First-principles data

LaWAs3 (space group R-3c) was studied in PET-OMat-S (machine-learned potential), where its atomic volume equals 23.0 Å^3/atom.
Within DFT-PBE, WMo2AlN4 (space group Cm) ((001) biaxial strain, ε = +0.75%) is found to have an atomic volume of 12.7 Å^3/atom.
ferroelectric lithium niobate (ε = -3% along [1-100], all other strain components zero) was studied in DFT-r2SCAN (remark: without LO-TO splitting), where its highest optical phonon frequency at Γ equals 899 cm-1. Experiment gives unstrained LiNbO3 (R-3) a highest zone-centre phonon of 738 cm⁻¹ (powder, Raman scattering).
RbBe3NiF9 (space group P-6c2) was studied in PBE+U, where its a equals 6.745 angstrom and its lattice constant c equals 9.743 angstrom.
BeZn3Te4 (space group Cm) (Cm-ordered, unlike-pair fraction 46%) was studied in HSE06@PBE, where its computed bandgap equals 2.46 eV.
InSe (indium monoselenide) (space group I4/mcm) (cell parameters taken from InTe) was studied in MACE-MPA-0 (machine-learned potential) (remark: without LO-TO splitting), where its highest optical phonon frequency at Γ equals 201 cm-1. Measurements on unstrained InSe (gamma (layered), R3m) find a highest zone-centre phonon of 227 cm⁻¹ (Raman).
rock-salt HfN (space group Fm-3m) was studied in DFT-PBEsol (remark: doubtful), where its Poisson's ratio (Voigt–Reuss–Hill average) equals 0.253 and its longitudinal wave velocity of the polycrystalline aggregate equals 6.037 km/s. Experiment gives it a Poisson's ratio of 0.28 (sound velocity).
Within PBE+D3(BJ), Ba2ZnBi2 (space group Ibam) (remark: doubtful: the gap is so narrow that the bands may be crossed or inverted) is found to have a computed bandgap of 0.06 eV.
TiNiAl2 (space group Fm-3m) was studied in MACE-MPA-0 (machine-learned potential), where its Hill shear modulus equals 58.56 GPa, its E_Hill equals 155.4 GPa, its second-order elastic constant C11 equals 199.9 GPa, its second-order elastic constant C12 equals 124.7 GPa, its second-order elastic constant C44 equals 78.78 GPa and its Poisson's ratio (Voigt–Reuss–Hill average) equals 0.327.
MgCdZnO3 (space group P3m1) ((0001) biaxial strain, ε∥ = +1%, ε⊥ = 0) was studied in DFT-PBEsol (remark: without LO-TO splitting), where its highest optical phonon frequency at Γ equals 593 cm-1.
WO3 (space group P21/c) was studied in DFT-PBEsol, where its ΔEf equals -2.20 eV per atom. Experimentally, WO3 (monoclinic, P21/c) has a formation enthalpy of -842.7 kJ/mol, or -2.184 eV/atom (298 K).
Within PET-MAD-S 1.6+D3(BJ) (machine-learned potential), In2AlP2Sb (space group Imm2) (+2% uniaxial strain along [001]) is found to have an atomic volume of 26.5 Å^3/atom.